DFT results

## ordered AlAs0.8Sb0.2 [R3m, No. 160], (11-20) facet, 8.2 Å thick film
DFT-PBEsol results
mean nearest-neighbour distance: 2.464 Å
distance between the top and bottom atomic planes of the slab: 7.338 Å
min. internuclear distance: 2.430 Å

## As1 Fe2 Li2 P1 [P4mm, No. 99], neutral interstitial iron (Fe(i)), 24-atom supercell
DFT-PBEsol results
maximum atomic displacement in the host lattice: 2.115 Å

## MoTe4Br [P-1], Sb substituting for Te (site 1 of 4), 1 in 16
MACE-MPA-0+D3(BJ) (machine-learned potential) results
remark: doubtful: it relaxed to a cell whose proportions differ from the given one's by over 8%
substitution energy E_sub: 0.3 eV

## LaAsTe [Pnma]
DFT-r2SCAN results
calculated width of the largest electronic gap close to E_F: 0.257 eV
calculated energy gap between occupied and unoccupied states: 0.257 eV

## rock-salt ZnO [Fm-3m, No. 225], (0 0 1) facet, 6.4 Å thick film
PBE+D3(BJ) results
calculated smallest valence-to-conduction band gap at the same k-point: 2.192 eV
lab value: bulk ZnO (P63mc): band gap = 3.44 eV (0 K, direct)

## Nb1 Ru5 Ta1 Ti3 [Pm, No. 6]
MACE-MPA-0 (machine-learned potential) results
E_f: -0.6 eV atom⁻¹

## Hf1 S2 [C2/m, No. 12]
HSE06@PBE results
calculated E_g: 1.7 eV
lab value: Hf1 S2 (P-3m1): band gap = 2.06 eV (an indirect gap, at 20 K, by optical transmittance and thermoreflectance, on a single crystal)

## Al3 As4 Ga2 Sb1 [R3m, No. 160], (11-20) facet, 8.3 Å thick film
DFT (LDA) results
electron affinity: 4.3 eV

## Br3 Cd3 Cl1 F2 [Fmm2, No. 42]
DFT-PBEsol results
electron band mass: 0.28 m0

## ordered Sn0.5Si0.5O2 [Cmmm, No. 65], neutral oxygen monovacancy (V(O)) (4-fold site), 24-atom supercell
DFT (LDA) results
calculated width of the largest electronic gap close to E_F: 2.321 eV
calculated energy gap between occupied and unoccupied states: 2.321 eV

## La3 Sn1 [Pm-3m, No. 221], (1 1 1) facet, 11.7 Å thick film
DFT-PBE results
electronic DOS in a window of about ±0.2 eV centered on the Fermi energy: 1.420 states/eV per atom

## ZnSnP2 [P-4m2], neutral P-on-Zn antisite, 32-atom cell
DFT-PBE results
average nearest-neighbor outward relaxation at the defect site: 0.029 Å
maximum atomic displacement in the host lattice: 0.041 Å

## YPtSb [F-43m], neutral Sb vacancy, 24-atom cell, from the pure elements
PET-OMAD-S (machine-learned potential) results
formation energy: 3.9 eV

## GaAl3O6 [R3], Sn substituting for Al (site 2 of 3), 8.33% Sn
r2SCAN0 results
calculated width of the largest electronic gap close to E_F: 4.254 eV
calculated energy gap between occupied and unoccupied states: 1.831 eV
net spin magnetic moment per cell: 0.999 Bohr magnetons
largest atomic spin magnetic moment: 0.368 Bohr magnetons
lab value: GaAl3O6 (alloy, R-3c): band gap = 7.88 eV (film, XPS energy-loss onset)

## Na1 Nb1 S2 [P6_3/mmc, No. 194]
DFT-r2SCAN results
calculated width of the largest electronic gap close to E_F: 0.805 eV
calculated energy gap between occupied and unoccupied states: 0.805 eV

## As2S3, sheet
DFT-HSE06 results
calculated width of the largest electronic gap close to E_F: 2.822 eV
calculated energy gap between occupied and unoccupied states: 2.822 eV

## rhombohedral CdSnO3, (11-20) facet, 11.0 Å thick film
AM05 results
remark: doubtful: it includes the strain energy of another functional's geometry
surface energy γ: 1.2 J/m²

## B1 Cr1 [Cmcm, No. 63], (0 0 1) facet, 15.9 Å thick film
DFT-PBEsol results
total magnetic moment per atom: 0.1 μB per atom

## γ-InSe [R3m, No. 160], free-standing 2D crystal, 1-layer
DFT (LDA) results
ionization potential (IP): 6.2 eV

## Al2 As3 Ga2 P1 [P-4m2, No. 115], carbon incorporated on the phosphorus sublattice (C(P)), site fraction 1/4
DFT-PBEsol results
calculated width of the largest electronic gap close to E_F: 0.888 eV
calculated energy gap between occupied and unoccupied states: 0.000 eV

## Li1 Ni1 O1 S1 [P3m1, No. 156], (11-20) facet, 7.5 Å thick film
DFT-PBE results
remark: doubtful: it includes the strain energy of another functional's geometry
surface energy γ: 0.9 J/m²

## NbMoTa2S8 [Pmmm]
SevenNet-l3i5 (machine-learned potential) results
highest phonon frequency at q = 0 for the cell used in the calculation: 416.9 cm^-1

## C6 Si5 Sn1 [P3m1, No. 156]
DFT-HSE06 results
calculated width of the largest electronic gap close to E_F: 1.762 eV
calculated energy gap between occupied and unoccupied states: 1.762 eV

## AgCuF4 [P21/c]
PET-MAD-S 1.6 (machine-learned potential) results
mean atomic volume: 13 Å³ per atom